SevenNet-l3i5 (machine-learned potential) predicts that orthorhombic FeCo2In2Ga2 in Fmmm has an average volume per atom of 15.5 Å^3/atom.
OFR2 gives rhombohedral Be2Zn3SSe4 in R3m an average volume per atom of 19.6 Å^3/atom.
MACE-MPA-0 (machine-learned potential) gives rhombohedral LaCo2Si in R-3m an average volume per atom of 17.7 Å^3/atom.
PET-OMat-S (machine-learned potential) gives hexagonal HfTe in P-6m2 (under an applied pressure of 4 GPa) an average volume per atom of 22.8 Å^3/atom.
r2SCAN gives LaLu3O6 in Pmn21 an average volume per atom of 13.0 Å^3/atom.
PET-OMAD-S (machine-learned potential) gives orthorhombic Ca2MgPd2 in Immm (biaxially strained by +2.4% in the (001) plane) an average volume per atom of 22.7 Å^3/atom.
PBEsol predicts that tetragonal CdZnSi2P4 in I-4 has an average volume per atom of 19.8 Å^3/atom.
r2SCAN predicts that cubic TaGe in P213 has an average volume per atom of 16.7 Å^3/atom.
HSE12s predicts that B2 CoFe in Pm-3m has an average volume per atom of 12.1 Å^3/atom. Experimentally, CoFe (Pm-3m) has a volume of 11.66 Å³/atom (diffraction).
PBEsol gives orthorhombic MgZr3Cu2NiAl2 in Amm2 an average volume per atom of 16.5 Å^3/atom.
HSE06 predicts that MnGa2S4 in I-4 (+3% biaxial strain in the (001) plane) has an average volume per atom of 22.8 Å^3/atom. Experimentally, unstrained MnGa2S4 (C2/c) has a volume of 20.77 Å³/atom (diffraction).
PET-OMAD-S+D3(BJ) (machine-learned potential) predicts that hexagonal perovskite Ba5Ta4O15 (biaxially strained by +3% in the (0001) plane) has an average volume per atom of 14.4 Å^3/atom. When unstrained Ba5Ta4O15 (P-3m1) is measured, the volume is 14.23 Å³/atom (diffraction).
HSE06+D3(BJ) predicts that WMoSe3Te in P3m1 has an average volume per atom of 19.8 Å^3/atom.
r2SCAN gives tetragonal GeSi4C4Sn in I-4 (+1.5% uniaxial deformation along [001]) an average volume per atom of 13.2 Å^3/atom.
r2SCAN gives rhombohedral Pb4SSe2Te in R3m (under an applied pressure of 1.5 GPa) an average volume per atom of 29.2 Å^3/atom.
WC predicts that rhombohedral GaSbO3 in R3m has an average volume per atom of 12.5 Å^3/atom.
HSE06 gives Ga3B2P3Sb2 in R3m (+1% biaxial strain in the (0001) plane) an average volume per atom of 19.9 Å^3/atom.
PBEsol predicts that rhombohedral LiBrF2 in R-3m has an average volume per atom of 15.1 Å^3/atom.
PET-MAD-S 1.6 (machine-learned potential) gives trigonal MgZnO2 in P3m1 (superlattice period 2 + 2) an average volume per atom of 11.8 Å^3/atom.
r²SCAN+D3(BJ) gives monoclinic LiYCl4 in C2/m an average volume per atom of 24.9 Å^3/atom.
CHGNet 0.3.0 (machine-learned potential) gives α-PbO2-type stannic oxide (biaxially strained by +2.4% in the (001) plane) an average volume per atom of 12.7 Å^3/atom. Experimentally, unstrained SnO2 (P42/mnm) has a volume of 11.97 Å³/atom (diffraction).
r2SCAN predicts that tetragonal CdHg2Zn2Se5 in I-4m2 (biaxially strained by -1% in the (001) plane) has an average volume per atom of 26.3 Å^3/atom.
PBEsol predicts that W2Re in Cmmm has an average volume per atom of 15.3 Å^3/atom.
r2SCAN predicts that trigonal Ca2MgSe3 in P-3m1 has an average volume per atom of 24.2 Å^3/atom.
PET-OMat-S+D3(BJ) (machine-learned potential) gives tetragonal plumbic chloride (PbCl4) in I-42m an average volume per atom of 31.4 Å^3/atom. When PbCl4 (C2/c) is measured, the volume is 30.40 Å³/atom (150 K, diffraction).
PBEsol predicts that NbW2S4 in C2/m has an average volume per atom of 16.1 Å^3/atom.
HSE06 gives IrNi5 in Cmmm (remark: doubtful: the cell isn't fully relaxed) an average volume per atom of 11.9 Å^3/atom.
MACE-MPA-0 (machine-learned potential) predicts that monoclinic Ti3TaGe2 in P2/m has an average volume per atom of 16.1 Å^3/atom.
PBEsol predicts that triclinic Ge4S7O in P1 has an average volume per atom of 22.4 Å^3/atom.
PET-MAD-S 1.6 (machine-learned potential) gives orthorhombic Zn4SSeTe2 in Pmm2 an average volume per atom of 20.5 Å^3/atom.
rev-vdW-DF2 predicts that orthorhombic Cs2Au2ZnHgTe4 in C222 has an average volume per atom of 36.8 Å^3/atom.
rVV10 gives triclinic HfTiS2Se2 in P1 an average volume per atom of 22.7 Å^3/atom.